Simulation summary

Calculations on a (11-20)-oriented surface of ordered Na0.5Li0.5BeAs (space group P-3m1) (slab thickness = 3.8 Å) with HSE06 yield a calculated smallest direct gap of 2.375 eV.
Calculations on LaPt4Au8 (space group I4/mmm) with PBEsol yield a density of states within about 0.4 eV of the Fermi level of 0.447 states/eV per atom, a shear modulus (Hill average) of 43.77 GPa, a Young's modulus (Hill average) of 120.7 GPa, an elastic constant C11 of 272.0 GPa, an elastic constant C12 of 114.8 GPa and an elastic constant C13 of 132.5 GPa.
Calculations on VTaC2 (space group P4mm) with rev-vdW-DF2 yield a density of states within about 0.4 eV of the Fermi level of 0.468 states/eV per atom.
Calculations on BaMgPdAl (space group R3m) with PBEsol yield an elastic Debye temperature of 210.4 K.
With HSE06, we obtain for Li_Cu in CuFeCoGe2 (space group P2/c) (sublattice concentration 1/6) a substitution energy of -0.47 eV.
With HSE06, we obtain for CeRuSiH (space group P4/nmm) a density of states within about 0.4 eV of the Fermi level of 0.274 states/eV per atom, a spin polarisation near the Fermi level of 16.81 % and a largest spin moment on one atom of 0.895 μB. In the lab, CeRuSiH (P4/nmm) shows an ordered moment of 1.68 μB (for Ce, 1.5 K, neutron powder diffraction).
With LDA, we obtain for Nb3Si2 (space group P4/mbm) (remark: doubtful: it includes the strain energy of another functional's geometry) a formation energy of -0.69 eV/atom.
Calculations on ZrNbMoN3 (space group P-3m1) with v2-sregTM yield a density of states within about 0.4 eV of the Fermi level of 0.409 states/eV per atom.
With PBEsol+SOC, we obtain for V_Sr× in ordered CsSrP0.5As0.5 (space group P4mm) (24-atom host supercell) a net spin moment of the cell of 1.952 μB, a largest spin moment on one atom of 0.160 μB and a largest orbital moment on one atom, in size of 0.020 μB.
Calculations on a (100) film of Pd4Au5 (about 8 Å thick ({110} on the underlying cubic axes)) with HSE06 (remark: doubtful) yield a work function of 5.04 eV.
Calculations on Ca2Ti3PbO10 (space group P-1) with r2SCAN yield a hole mass (harmonic mean over directions) of 4.170 m_e and an energy of mixing from CaTi2O5 and CaPb2O5 in the P-1 structure of 9.203 meV/atom.
With r2SCAN, we obtain for a (001)-oriented surface of ZrB12 (space group Fm-3m) (slab thickness = 7.4 Å) a work function of 5.52 eV.
Calculations on a (001)-oriented surface of RbKS (space group Pnma) (slab thickness = 9.4 Å) with LDA (remark: doubtful: it includes the strain energy of another functional's geometry) yield a surface energy of 0.33 J/m2.
With r2SCAN, we obtain for ScZr3Zn8 (space group P3m1) a lattice constant a of 5.229 Å and a lattice constant c of 8.353 Å.
Calculations on a (100)-oriented surface of VNbO4 (space group P-421m) (slab thickness = 4.7 Å) with r2SCAN yield a net magnetic moment of 0.33 μB/atom.
Calculations on a (010)-oriented surface of CsSnFBr2 (space group P21/m) (slab thickness = 6.6 Å) with optB88-vdW (remark: doubtful: the cells may differ in a second way, such as a distortion that only some of them made, so their differences needn't come from the stated change) yield a calculated smallest direct gap of 3.350 eV.